## orthorhombic Gd1 Li1 O2 (Pnma)
r2SCAN results
heat of formation: -3.07 eV/atom

## half-Heusler HfIrSb (F-43m)
r2SCAN+rVV10 results
V/N: 20.6 A^3/atom

## 1T-TiS₂ (P3̄m1)
rev-vdW-DF2 results
heat of formation: -1.40 eV/atom
observed: formation enthalpy = -407 kJ/mol (powder, thermochemical tables of Kubaschewski et al.)

## hexagonal In1 Tm1 Zn1(101̄0) (P6₃mc)
learned potential, on a structure that it relaxed and DFT didn't results
MLIP adsorption energy E_ads of N at the MLIP-relaxed geometry: -1.46 eV

## orthorhombic Gd3 Pt1 (Pnma)
r2SCAN results
heat of formation: -0.69 eV/atom

## rhombohedral Ag2 Bi1 O6 Ta1(0001) (R3̄)
r2SCAN+rVV10 results
remark: may be polar
surface energy: 1.01 J/m^2

## hexagonal As2 P1 Pd6 (P6̄2m)
r2SCAN results
net magnetic moment μ: 0.00 μB/atom

## cubic GaN doped with magnesium to a concentration of 10^15 cm⁻³ and annealed at 1000 °C after growth at 1100 °C, anion share 1 and a hydrogen pressure of 10^0 bar
VASP (PBEsol with hybrid band edges) results
remark: hydrogen from H2 or its compound with the anion, whichever gives it the lower chemical potential
EA − EV: 0.127 eV

## orthorhombic Ba1 Si2(111) (Cmmm)
PBE results
remark: perhaps lowered by a distortion
surface energy: 0.40 J/m^2

## magnesiotaaffeite-2N'2S (Mg₃BeAl₈O₁₆)
a hybrid's calculation of manganese's light (HSE06 ΔSCF on r2SCAN+U's structure, scaled to measurement) results
Mn²⁺ emission energy: 2.39 eV

## Pb3ZnSnGe4O14 (P1)
r2SCAN results
heat of formation: -1.69 eV/atom

## threefold-coordinated oxygen vacancy adjacent to Ta and La in polar HfO₂ at Δμ(O) = −2 eV
VASP (PBEsol, Makov-Payne) results
trap depth of the first electron: 2.08 eV
first-electron relaxation energy: 0.881 eV
effective correlation energy U: 0.674 eV
binding energy: 0.332 eV

## NaPtAs (I41md)
r2SCAN results
net magnetic moment μ: 0.00 μB/atom

## monoclinic Nb2 O14 Se2 W1 (C2)
HSE06+D3 results
V/N: 14.2 A^3/atom

## KTeF5 (P4/nmm)
HSE06 results
calculated minimum direct band gap: 6.66 eV
bandgap calculated with spin–orbit coupling (SOC): 6.55 eV

## orthorhombic Br1 Te1 Y1 (Cmcm)
r2SCAN+D4 results
heat of formation: -1.87 eV/atom

## trigonal F6 Na2 Pb1 (P3̄1m)
r2SCAN+rVV10, averaged at 300 K results
average hole effective mass: 15.74 m₀

## BaCu5S4 (Cm)
r2SCAN results
V/N: 18.0 A^3/atom

## BaAlSi (P63/mmc), (10-11) surface
r2SCAN+rVV10 results
electron work function: 3.14 eV

## tetragonal Ba1 Cs1 P4 Ru4 (P4/mmm)
PBE results
heat of formation: -0.81 eV/atom

## cubic ordered LiSr₀.₅Ca₀.₅H₃ (Fm3̄m)
r2SCAN results
calculated VBM–CBM gap: 2.12 eV

## cubic As1 Cu1 Mg1(100) (F4̄3m), another cut
r2SCAN results
surface energy: 1.13 J/m^2

## cubic F6 K1 Na1 Si1 (F4̄3m)
r2SCAN results
crystal density: 2.73 g/cm³
signed distance to the hull of all other phases (positive above): 15 meV per atom
E_coh: 4.69 eV/atom

## hexagonal As5 Ni4 (P6̄m2)
r2SCAN results
calculated VBM–CBM gap: 0.00 eV

## monoclinic Se1 Te1 Zr1 (C2/m)
r2SCAN+rVV10 results
calculated minimum direct band gap: 0.33 eV

## orthorhombic Lu1 O4 Sb1 (Cmmm)
HSE06 results
calculated minimum direct band gap: 3.20 eV

## Si: silicon with 2 B and 1 N added, and 2 Si removed, in charge state −1, structure c48f7f
Our DFT code (PBEsol) results
energy relative to the starting structure: -0.46 eV

## InSe, doped with 10^18.22 cm⁻³ Be, grown at 650 °C with anion share 1 and 10^0 bar of hydrogen
VASP (PBEsol with hybrid band edges) results
log10 of the hole concentration in cm⁻³: 14.07

## Pd(100)|MgO|NiO|MgO at −0.7% strain
PBE+U results
WF: 3.50 eV
ΔE_ordering: 108 meV
work of separation (WoS): 0.684 J/m^2

## monoclinic O8 Sn3 Zr1 (P2)
PBEsol results
net magnetic moment μ: 0.00 μB/atom

## hexagonal Al1 Cs1 F4 (P6̄2m)
r2SCAN results
V/N: 16.0 A^3/atom
observed: volume = 16.12 Å³/atom (diffraction)

## alpha-NaAlO₂
r2SCAN results
crystal density: 3.63 g/cm³
signed distance to the hull of all other phases (positive above): 28 meV per atom
E_coh: 5.37 eV/atom
observed: density = 3.61 g/cm³ (α-NaFeO2 type, high-pressure form, synthesised at 110 kbar and 900 C)